crystal  space group  system  experimental value  theory  remark  result
Ge₂PBr  -  atomically thin sheet, under an in-plane biaxial strain of -2.4%  -  r²SCAN  -  electron affinity (EA) 4.3 eV
VAlNa₄O₆  F222  -  -  LDA  doubtful  orientationally averaged effective hole mass (harmonic average) 3.567 m₀
β-Si₃N₄  -  +2.4% biaxial strain parallel to (0001)  unstrained Si3N4 (P63/m): electronic permittivity = 4  r²SCAN  -  ⟨ε∞⟩ 4.078
orthorhombic FeS₂  -  ε_biax = +2% in the (001) plane, all other strains zero  -  GW (G0W0@PBEsol)  doubtful: the step to a band edge, which was taken from another method's bands, may not hold here  calculated band gap 0.6 eV
LuFeO3  P63cm  -  LuFeO3 (Pnma): volume = 10.94 Å³/atom (diffraction)  CHGNet 0.3.0 (machine-learned potential)  -  volume per atom 12 Å3/atom
SnSiO4  I41md  -2.4% biaxial strain in the (001) plane  -  r²SCAN  -  lattice constant a 6.218 angstrom; lattice parameter c 5.983 angstrom; theoretical density 6.052 g cm⁻³; nearest-neighbor distance averaged over all atoms 1.801 angstrom; minimum first-shell distance around Sn 1.955 angstrom; d_max from Sn to its first coordination shell 2.053 angstrom
ordered Zr₀.₅Ti₀.₅Si₂  Amm2  -1.2% biaxial strain parallel to (001)  -  LDA  -  DOS near EF (about ±0.2 eV) 0.224 states/eV per atom
rutile TiO₂  -  +1.5% biaxial strain parallel to (100)  unstrained TiO2 (P42/mnm): volume = 10.39 Å³/atom (diffraction)  GFN1-xTB (tight binding)  -  volume per atom 9 Å3/atom
B2 CeMg  Pm-3m  -  -  SCAN  -  total magnetic moment per atom 0.8 μB per atom
PbHfZn₂O₆  R3  -  -  SevenNet-0 (machine-learned potential)  -  K0 141 GPa
GeSc₂Te₄  Cccm  -  -  GGA-PBEsol  -  theoretical density 5.688 g cm⁻³; nearest-neighbor distance averaged over all atoms 2.884 angstrom; lattice constant a 8.298 angstrom; lattice constant b 11.56 angstrom; lattice parameter c 8.194 angstrom
Sc2Ag2Sn  P4/mbm  -  -  PET-OMat-S (machine-learned potential)  without LO-TO splitting  ω_max(Γ) 228 cm-1